Formula & Space group & Functional & Volume [Å³ per atom] & experiment \\
\hline
monoclinic LaO$_{15}$Sr$_{4}$Ti$_{5}$ & C2/m, #12 & r2SCAN+rVV10 & 11.9 & - \\
trigonal ordered MoTe$_{0.5}$Se$_{1.5}$ & P3m1, #156 & vdW-DF-cx & 21.1 & - \\
monoclinic Cl$_{2}$DyH & P2$_{1}$/m, #11 & r2SCAN+rVV10 & 20.2 & - \\
α-beryllia & - & r2SCAN0 & 6.7 & volume = 6.90 Å³/atom (diffraction) \\
tetragonal CdGa$_{2}$Se$_{4}$ (cadmium gallium selenide) & I4/m, #87 & r2SCAN+rVV10 & 25.5 & CdGa2Se4 (I-4): volume = 25.28 Å³/atom (diffraction) \\
LaRhCd3 & P21/m & DFT (r2SCAN) & 22.6 & - \\
monoclinic Ag$_{8}$Sn$_{3}$ & C2/m, #12 & DFT (r2SCAN) & 19.1 & - \\
ZrSnSe4 & P-3m1 & r2SCAN+rVV10 & 26.0 & - \\